PBEsol0 gives Si3GeN4SeO (P1) a theoretical E_g of 5.6 eV.

PBE0@PBE gives Sn2GeSeTe2 (P3m1) (+3% shear strain between [1-100] and [0001]) a theoretical E_g of 1.0 eV.

PBEsol gives barium aluminum telluride (BaAl₂Te₄) (I422) a theoretical E_g of 1.3 eV.

HSE06@PBE predicts that ordered W₀.₂₅Mo₀.₇₅O₃ (Pm) (under uniaxial strain of -2.4% in the [100] direction) has a theoretical E_g of 2.3 eV.

PBE predicts that cadmium mercury sulfide (Cd₂HgS₃) (P3m1) (-1% (0001) biaxial strain) has a theoretical E_g of 0.4 eV.

Experiment gives GaSb (P63mc) a band gap of 0.84 eV (nanostructure, monochromated valence EELS onset). PBE+D3 predicts that 2H-GaSb has a theoretical E_g of 0.0 eV.

SCAN predicts that SnSi₃CGe₃ (Pm) (ε_biax = +3% in the (001) plane, all other strains zero) has a theoretical E_g of 0.0 eV.

HSEsol predicts that ordered CdS₀.₃₇₅Se₀.₆₂₅ (P2/m) has a theoretical E_g of 0.4 eV.

r2SCAN predicts that hafnium ruthenium nitride (HfRu₂N₃) (P3̄m1) has a theoretical E_g of 0.0 eV.

Experiment gives ZnS (P63mc) a band gap of 3.91 eV (2H, 2 K, gap at Gamma). GW (G0W0 from PBE) gives hexagonal ZnS a theoretical E_g of 3.2 eV.

PBE0@PBE predicts that a sheet of SnSb₂Te₄ (ΔL/L_0 = +6% along the in-plane direction orthogonal to a shortest lattice vector, other dimensions clamped) has a theoretical E_g of 0.9 eV.

PBEsol gives Fe2W (P63/mmc) (+1.2% shear strain between [0001] and [1-100]) (remark: doubtful) a theoretical E_g of 0.0 eV.

AM05 gives ordered Ge₀.₁₂₅Si₀.₈₇₅ (Amm2) a theoretical E_g of 0.4 eV.

B3PW91 gives PbGeCSi (P3m1) (-3.6% (0001) biaxial strain) (remark: doubtful: the step to a band edge, which was taken from another method's bands, may not hold here) a theoretical E_g of 0.4 eV.

optB88-vdW predicts that LiSbSe₂ (Cmme) has a theoretical E_g of 0.0 eV.

PBE gives barium hafnium titanium oxide (Ba₃Hf₂TiO₉) (P3̄m1) a theoretical E_g of 2.6 eV.